When Ce1 O8 Pb1 Si2 (#119) is calculated with HSE06 hybrid DFT, the calculated band-gap energy is 2.2 eV.

When Ga3 Ta1 (#191) is calculated with r2SCAN meta-GGA, the V/N is 16 A^3/atom. Measurements on Ga3 Ta1 (I4/mmm) find a volume of 16.05 Å³/atom (diffraction).

We ran r2SCAN+rVV10 on Hf6Al3Ge7Te2 (I-4m2) and found that its V/N is 19 A^3/atom.

When orthorhombic yttrium tungstate (#60) is calculated with r2SCAN meta-GGA, the enthalpy of formation is -2.8 eV per atom. Measurements on it find a formation enthalpy of -4740 kJ/mol.

We ran r2SCAN meta-GGA on Ac1 O4 Ta1 (#36) and found that its magnetic moment is 0.0 μ_B/atom.

We ran r2SCAN+rVV10 on Co1 Er3 I3(100) (#11) (ISPIN = 1) and found that its E<sub>vac</sub> − E<sub>F</sub> is 3.7 eV.

We ran r2SCAN+U on Ge1 O48 W12 Y11 (#1) and found that its enthalpy of formation is -2.8 eV per atom.

We ran HSE06 hybrid DFT on LiTaO3 (Pnna) and found that its calculated E<sub>g</sub>^dir is 4.71 eV. In experiments on LiTaO3 (R3c), the smallest direct gap is 4.9 eV (298 K).

When Bi1 Ni5 Se1 Ta1 (#65) is calculated with r2SCAN+rVV10, the enthalpy of formation is -0.2 eV per atom.

We ran r2SCAN+rVV10 on the (110) surface of Li2RhBi (F-43m) and found that its surface energy σ is 0.9 J/m².

We ran r2SCAN+rVV10 on Al2 As5 Ga4 Sb1(11-20) (#156) and found that its surface energy σ is 0.7 J/m².

We ran r2SCAN+rVV10 on Cs1 Ga1 In5 Pt3 (#59) and found that its V/N is 25 A^3/atom.

We ran r2SCAN meta-GGA on RbLa3Hf4Sb2Te2O24 (P1) and found that its V/N is 14 A^3/atom.

We ran r2SCAN meta-GGA on gamma-tristrontium tungstate(111) and found that its surface energy σ is 1.0 J/m².

When Al1 Ga1 Ni3 Zn1 (#38) is calculated with r2SCAN meta-GGA, the V/N is 12 A^3/atom.

We ran r2SCAN+rVV10 on Mg1 Rb2 S2 (#72) and found that its ρ is 2.91 g cm⁻³, its energy above the convex hull of competing phases is -36 meV/atom and its atomization energy per atom is 3.44 eV per atom.

We ran r2SCAN meta-GGA on Cu1 Sn1 Ti1 (#186) and found that its bulk modulus is 102 GPa.

When Bi13 O20 (#146) is calculated with HSE06 hybrid DFT, the calculated E<sub>g</sub>^dir is 2.44 eV.

When B2 Ni13 Th3 (#191) is calculated with r2SCAN meta-GGA, the ρ is 10.47 g cm⁻³, the energy above the convex hull of competing phases is -2 meV/atom, the atomization energy per atom is 5.47 eV per atom and the density of states at the Fermi level is 0.63 per eV per atom.

We ran optB86b-vdW on LiLaSi (P4/nmm) and found that its magnetic moment is 0.0 μ_B/atom.

We ran DFT (PBEsol) on Al3 In3 S8 Si1 (#16) and found that its G-modulus is 19 GPa and its Young's modulus E is 47 GPa.

When a neutral vacant Lu site (Va<sub>Lu</sub>) in orthorhombic LuFeO<sub>3</sub> (#62) (in the lutetium-rich limit) is calculated with r2SCAN meta-GGA, the E<sub>form</sub> is 10.3 eV.

When Ba1 C2 K4 N4 S1 (#139) is calculated with r2SCAN meta-GGA, the V/N is 20 A^3/atom.

When Nd4 Po1 Te5 (#26) is calculated with r2SCAN+rVV10, the G-modulus is 28 GPa and the Young's modulus E is 71 GPa.